Computed values

1. davidlloydite (Zn3(AsO4)2·4H2O): r2SCAN bulk modulus 53 GPa
2. monoclinic FeNaP2O6F2 (space group P21/c, No. 14): r2SCAN+U bulk modulus 56 GPa
3. Suzuki-type MgNa6Br8: r2SCAN+rVV10 bulk modulus 21 GPa
4. Ti5ZnIn2 (space group I4/mmm): r2SCAN bulk modulus 101 GPa
5. monoclinic thulium molybdenum carbide Tm2Mo2C3 (space group C2/m, No. 12): r2SCAN bulk modulus 173 GPa
6. hexagonal calcium palladium platinum boride CaPdPt3B (space group P6/mmm, No. 191): r2SCAN bulk modulus 167 GPa
7. orthorhombic sodium strontium iron fluoride NaSrFeF6 (space group P212121, No. 19): r2SCAN+U bulk modulus 42 GPa
8. tetragonal gadolinium rhodium silicide GdRh2Si2 (space group I4/mmm, No. 139): r2SCAN bulk modulus 162 GPa
9. monoclinic gallium vanadium oxide Ga4VO8 (space group C2/m, No. 12): r2SCAN+U bulk modulus 175 GPa
10. orthorhombic sodium manganese vanadium oxide NaMnVO4 (space group Pnma, No. 62): r2SCAN+U bulk modulus 86 GPa
11. cubic nickel zinc phosphide NiZnP (space group F-43m, No. 216): r2SCAN bulk modulus 144 GPa
12. tetragonal TiSrO3: r2SCAN bulk modulus 187 GPa; vs experimental value: TiSrO3 (Pm-3m): bulk modulus = 168.6 GPa (pulse-echo ultrasonics at ambient conditions)